DFT results

SOGGA predicts that rutile germania has a calculated smallest valence-to-conduction band gap at the same k-point of 1.647 eV. Experimentally, GeO2 (P42/mnm) has a band gap of 4.68 eV (rutile, 10 K, optical absorption).
r²SCAN+D3(BJ)-ATM predicts that Zn$_2$GeTe$_4$ (space group I-42m) has a calculated smallest valence-to-conduction band gap at the same k-point of 1.348 eV.
DSH predicts that lithium orthotantalate (space group I-42m) (on the lattice of Li3VO4) has a calculated smallest valence-to-conduction band gap at the same k-point of 9.570 eV. In the lab, unstrained Li3TaO4 (alloy, Fm-3m) shows a smallest direct gap of 4.95 eV (diffuse reflectance).
HSE06 gives GaBNP (space group Pmc2$_1$) (-2.4% uniaxial strain along [100]) a calculated smallest valence-to-conduction band gap at the same k-point of 1.440 eV.